cubic aluminum nitride AlN in #216, (001) biaxial strain, ε = +1.5% by DFT-r2SCAN -> energy relative to the unstrained cell 3.985 meV/atom, mean in-plane stress, positive in tension 4.229 GPa
hexagonal ScGa2 intermetallic in #191 by HSE12s -> computed band gap 0.0 eV
tetragonal Mg5Pd intermetallic in #123 by EAM (force field) (remark: doubtful: it relaxed to a cell whose proportions differ from the given one's by over 8%) -> lowest optical phonon at the zone centre (negative if imaginary) 68.48 cm⁻¹
cubic niobium rhodium germanide NbRhGe in #216, ε_[110] = +0.5%, uniaxial by DFT-r2SCAN -> density 8.488 g/cm³, mean distance to the nearest neighbour 2.571 Å, shortest distance from Ge to its first shell of neighbours 2.572 Å, longest distance from Ge to its first shell of neighbours 2.577 Å, mean transverse strain -0.155 %
OsAu5 in Cmmm by DFT-r2SCAN (remark: without LO-TO splitting) -> highest zone-center phonon frequency 157 cm⁻¹
orthorhombic CsHO in #36, (001) biaxial strain, ε = -3% by DFT-HSE06 (remark: without LO-TO splitting) -> highest zone-center phonon frequency 3720 cm⁻¹
monoclinic potassium indium chloride K2InCl5 in #5, constrained to the K2InBr5 lattice by PET-MAD-S 1.6 (machine-learned potential) (remark: without LO-TO splitting) -> highest zone-center phonon frequency 286 cm⁻¹
triclinic gold bismuth tungsten oxide AuBiW2O8 in #2 by PET-MAD-S 1.6+D3(BJ) (machine-learned potential) -> bulk modulus 93 GPa
cubic Ni2AuAg intermetallic in #225, constrained to the Ni2AuSn lattice by DFT-HSE06 -> density of states within about 0.2 eV of the Fermi level 0.787 states/eV per atom, spin polarisation near the Fermi level -69.69 %, largest spin moment on one atom 0.883 μB
orthorhombic V3Cr2W7 intermetallic in #71, (100) biaxial strain, ε = +2.4% by HSE12s -> density of states within about 0.4 eV of the Fermi level 0.446 states/eV per atom, energy relative to the unstrained cell 21.15 meV/atom, mean in-plane stress, positive in tension 9.292 GPa
Cs2HfCl4Br2 in C2/m, +3% biaxial strain in the (100) plane by DFT-r2SCAN -> volume 35 Å³ per atom
GaAl2BN4 in I-4, at 3 GPa by DFT-HSE06 -> computed smallest direct gap 4.373 eV
SrHfO3 in Cmcm, +1.5% biaxial strain in the (001) plane by DFT-r2SCAN -> volume 14 Å³ per atom
trigonal potassium copper iridium hydride K2CuIrH6 in #164 by DFT-r2SCAN -> volume 14 Å³ per atom
ZnAl2Te4 in I-4 by DFT (LDA) -> volume 29 Å³ per atom
hexagonal cerium palladium antimonide CePdSb in #194 by DFT-PBEsol -> volume 23 Å³ per atom
trigonal Hf3N2S2Zr in #156 by DFT-HSE06 (remark: doubtful: it includes the strain energy of another functional's geometry) -> formation energy -1.6 eV per atom
monoclinic S2Se4Ti2Zr in #5 by rVV10 -> mean distance from the Ti site to its 6 nearest neighbours 2.554 Å
SrPbN2 in I-42d by DFT (LDA) -> volume 17 Å³ per atom
hexagonal Pt3Al intermetallic in #187, constrained to the Au3Al lattice by DFT-r2SCAN (remark: doubtful) -> mean Fermi velocity 5.978 10⁵ m/s
Nb2CSi in P63/mmc by mBEEF -> formation energy -0.6 eV per atom
monoclinic AlB2GaN4 in #6, (010) biaxial strain, ε = +3% by DFT (LDA) -> energy relative to the unstrained cell 30.12 meV/atom, mean in-plane stress, positive in tension 19.40 GPa
cubic TiNi2Sn intermetallic in #225 by MACE-MPA-0 (machine-learned potential) -> formation energy -0.4 eV per atom [experimental value: formation enthalpy = -187 kJ/mol (298 K, direct reaction calorimetry)]
MgPt2Al in I4/mmm by DFT-r2SCAN -> density of states within about 0.2 eV of the Fermi level 0.237 states/eV per atom, mean Fermi velocity 10.10 10⁵ m/s